Formula  Space group  Functional  Calculated bandgap [eV]  observed
RbTeF<sub>5</sub>  Pnma  HSE06  6.63  -
CsAg2TcBr8  P-1  HSE06  0.00  -
Y<sub>6</sub>Ge<sub>2</sub>SbS<sub>3</sub>  C2/m  r2SCAN  0.00  -
C14H10CdN6S2  P-1  HSE06  2.81  -
La<sub>2</sub>CF<sub>2</sub>  P-3m1  HSE06  1.57  -
LaYO<sub>3</sub>  Ibca  GW (G0W0 from r²SCAN)  5.73  -
GdNbO<sub>4</sub>  P2/c  HSE06  4.96  GdNbO4 (C2/c): optical gap = 4.93 eV (from a fit that allows for excitons, at an unstated temperature, by diffuse reflectance, on a powder)
KAg<sub>2</sub>AsSe<sub>3</sub>S  Cm  HSE06  1.27  -